DFT results

| Compound | Symmetry | Case | Theory | Result | experimental value |
|---|---|---|---|---|---|
| CuCdGaS3 | Cm | cell parameters taken from CuCdAlS3 | r²SCAN0 | theoretical smallest valence-to-conduction band gap at the same k-point 2.368 eV | - |
| beta-germanium nitride | P63/m | - | LDA | theoretical smallest valence-to-conduction band gap at the same k-point 2.244 eV | - |
| zinc oxide | P3m1 | - | HSE06 | theoretical smallest valence-to-conduction band gap at the same k-point 2.437 eV | ZnO (P63mc): band gap = 3.34 eV |
| sodium carbide | Immm | - | LDA | theoretical smallest valence-to-conduction band gap at the same k-point 3.397 eV | - |
| InAl3Sb2As2 | Amm2 | - | vdW-DF3-opt2 | theoretical smallest valence-to-conduction band gap at the same k-point 0.266 eV | - |
| ordered Si0.5Sn0.5 | P-6m2 | - | HSE06 | theoretical smallest valence-to-conduction band gap at the same k-point 0.697 eV | - |
| SnWMoS6 | Cm | +2% strain along [010], no Poisson relaxation | HSE06+D3(BJ) | theoretical smallest valence-to-conduction band gap at the same k-point 0.995 eV | - |
| macedonite (lead titanate) | - | (100)-plane biaxial strain: +3% | r²SCAN | theoretical smallest valence-to-conduction band gap at the same k-point 3.222 eV | - |
| Be2SnSiP4 | I-4 | (001)-plane biaxial strain: +1% | HSE06 | theoretical smallest valence-to-conduction band gap at the same k-point 1.911 eV | - |
| Ca4N2ClI | R-3m | - | GAM | theoretical smallest valence-to-conduction band gap at the same k-point 2.344 eV | - |
| Ti2Pt2GeSi | P-4m2 | (001)-plane biaxial strain: -1.2% | TPSS | theoretical smallest valence-to-conduction band gap at the same k-point 0.887 eV | - |
| BaAu2GeTe4 | I222 | - | mTASK | theoretical smallest valence-to-conduction band gap at the same k-point 0.672 eV | - |
| La5LiS8 | I-4 | - | r²SCAN | theoretical smallest valence-to-conduction band gap at the same k-point 2.286 eV | - |
| strontium pyrophosphate | C2/m | - | r²SCAN+D3(BJ) | theoretical smallest valence-to-conduction band gap at the same k-point 5.874 eV | - |
| ordered Na1.5Li0.5Te | P-4m2 | - | PBEsol | theoretical smallest valence-to-conduction band gap at the same k-point 2.180 eV | - |
| 6R-PbI2 | R-3m | - | DSH | theoretical smallest valence-to-conduction band gap at the same k-point 3.376 eV | PbI2 (hexagonal, P-3m1): band gap = 2.32 eV (298 K) |
| CaMg3Ta2N6 | P1 | - | HSE06 | theoretical smallest valence-to-conduction band gap at the same k-point 4.264 eV | - |
| Cd3ZnTe4 | P-43m | - | LAK | theoretical smallest valence-to-conduction band gap at the same k-point 1.456 eV | - |
| AgCuGa2Se4 | I-4 | pressurized to 6 GPa | GW (G₀W₀@HSE06) | theoretical smallest valence-to-conduction band gap at the same k-point 1.765 eV | - |
| InSbV2O8 | P2 | cell parameters taken from BiSbV2O8 | AK13 | theoretical smallest valence-to-conduction band gap at the same k-point 2.956 eV | - |
| Ba2ZnF6 | P-3m1 | +1.5% uniaxial deformation along [0001] | mBJ | theoretical smallest valence-to-conduction band gap at the same k-point 7.527 eV | - |
| CdSnS2 | C2/m | +2.4% biaxial strain parallel to (001), zero out-of-plane strain | HSE06 | theoretical smallest valence-to-conduction band gap at the same k-point 1.182 eV | - |
| GeHfO4 | C2221 | - | HSE03 | theoretical smallest valence-to-conduction band gap at the same k-point 5.926 eV | - |
| MgZn2O3 | P-3m1 | - | PBE0 | theoretical smallest valence-to-conduction band gap at the same k-point 4.414 eV | MgZn2O3 (alloy, P63mc): band gap = 3.99 eV (film, optical transmission) |
| GeTiO4 | Pmc21 | - | HLE17 | theoretical smallest valence-to-conduction band gap at the same k-point 2.932 eV | - |
| Sn2O3 | R-3 | +2.4% biaxial strain in the (0001) plane | r²SCAN | theoretical smallest valence-to-conduction band gap at the same k-point 2.862 eV | - |
| Ca2In3GaTe8 | Pm | +3.6% biaxial strain parallel to (010), zero out-of-plane strain | BLYP | theoretical smallest valence-to-conduction band gap at the same k-point 0.913 eV | - |
| RbCuO | I4/mmm | - | DD-RSH-CAM | theoretical smallest valence-to-conduction band gap at the same k-point 4.321 eV | - |
| Cu2ZnSiS2Se2 | Fmm2 | - | BLYP | theoretical smallest valence-to-conduction band gap at the same k-point 0.444 eV | - |
| Ca2SnGeSe4 | P2/m | -2.25% biaxial strain in the (001) plane, other dimensions held | HSE06 | theoretical smallest valence-to-conduction band gap at the same k-point 1.497 eV; ΔE vs. the undeformed cell 10.31 meV/atom; average in-plane normal stress (+ tensile, − compressive) -2.961 GPa | - |
| ZnIn2Se4 | P-42m | +2% biaxial strain in the (001) plane, other dimensions held | HISS | theoretical smallest valence-to-conduction band gap at the same k-point 2.132 eV; ΔE vs. the undeformed cell 6.175 meV/atom; average in-plane normal stress (+ tensile, − compressive) 1.743 GPa | unstrained ZnIn2Se4 (alloy, I-42m): smallest direct gap = 1.82 eV |
| ordered Hf0.75Zr0.25O2 | P2/m | - | r²SCAN | theoretical smallest valence-to-conduction band gap at the same k-point 4.335 eV | - |